Within r2SCAN, zirconium zinc oxide (Zr4Zn2O) (space group No. 12) is found to have a density of 6.93 g/cm³, an energy above competing phases of 26 meV/atom and a states at Fermi level of 0.87 per eV per atom.

CdGeP2 chalcopyrite was studied in AMSET without the carriers' screening of phonons (r²SCAN's bands fitted to HSE06's, with spin-orbit coupling), where its mobility of holes at 300 K by AMSET equals 400 cm²/(V s), its peak power factor with holes at 300 K by AMSET equals 13.3 μW/(cm K²), its Seebeck coefficient with 10¹⁹ holes per cm³ at 300 K by AMSET equals 198 μV/K, its peak figure of merit with holes at 300 K for an assumed lattice equals 0.23, its mobility of holes at 300 K by AMSET along the second-best axis equals 269 cm²/(V s) and its rate at which polar phonons scatter holes in the pure crystal at 300 K equals 11.8 per ps. Measurements on it find a hole mobility of 25 cm²/(V s) (295 K).

Within r²SCAN+rVV10, mercury cadmium selenide (HgCd4Se5) (space group No. 160) is found to have a lattice thermal conductivity in its best direction at 300 K by the Boltzmann equation in r2SCAN of 1.45 W/(m K).

Within HSE06, Cd4Se3S (space group No. 31) is found to have a calculated band gap of 1.7 eV.

Within r2SCAN, the (001) face of dysprosium iron boride (DyFe2B2) (space group No. 139) is found to have a work function of 2.4 eV.

Within DD-r²SCANH with spin-orbit coupling, CsGaS2-mC16 (space group C2/c) is found to have a calculated band gap of 5.5 eV.

Within HSE06, rubidium zinc oxide (Rb2Zn3O4) (space group No. 15) is found to have a lattice thermal conductivity along a at 300 K by the Boltzmann equation in HSE06 of 2.02 W/(m K), a lattice thermal conductivity along b at 300 K by the Boltzmann equation in HSE06 of 2.06 W/(m K), a lattice thermal conductivity along c at 300 K by the Boltzmann equation in HSE06 of 2.98 W/(m K), a free path beyond which half of the heat is carried at 300 K by the Boltzmann equation in HSE06 of 27.4 nm, a mean lattice thermal conductivity with one isotope of each element at 300 K by the Boltzmann equation in HSE06 of 2.39 W/(m K) and a share of the heat-carrying phonons' scattering that is by four-phonon collisions at 300 K by the Boltzmann equation in HSE06 of 7.3 %.

BaZnGa intermetallic (space group No. 187) was studied in r2SCAN, where its redness a* less yellowness b* equals -5.3.

The (001) surface of SmMg2Ga4 (space group Immm) was studied in r2SCAN, where its work function equals 3.8 eV.

Y3TaPd12 (space group P4/mmm) was studied in the Boltzmann equation for a metal (on r²SCAN's electron-phonon coupling, with PBEsol's spin-orbit correction), where its mean free path of electrons at 300 K in r2SCAN, with any correction for spin-orbit coupling equals 33.6 nm, its phonon-limited resistivity at 300 K in r2SCAN, with any correction for spin-orbit coupling equals 9.19 μΩ cm, its resistivity at 300 K of a square wire 8 nm wide in r2SCAN, with any correction for spin-orbit coupling equals 21.6 μΩ cm, its Drude lifetime of the electrons at 300 K in r2SCAN, with any correction for spin-orbit coupling equals 47.5 fs, its ratio of the highest to the lowest resistivity by direction equals 1.08 and its phonon-limited resistivity at 300 K along the best direction equals 8.95 μΩ cm.

Within r2SCAN, CdSn3Nb2O9 (space group Cm) is found to have a calculated band gap of 2.3 eV.

Within r2SCAN, In2AsS (space group P4/mmm) is found to have a resistivity at 300 K of a square wire 8 nm wide in r2SCAN, with any correction for spin-orbit coupling of 26.1 μΩ cm, a Drude lifetime of the electrons at 300 K in r2SCAN, with any correction for spin-orbit coupling of 8.2 fs, a phonon-limited resistivity at 77 K by Ziman's formula of 2.69 μΩ cm, a plasma energy in r2SCAN, with any correction for spin-orbit coupling of 5.92 eV, a rise of the phonon-limited resistivity with temperature at 300 K in r2SCAN, with any correction for spin-orbit coupling of 0.359 % per K and a ratio of the highest to the lowest resistivity by direction in r2SCAN, with any correction for spin-orbit coupling of 1.23.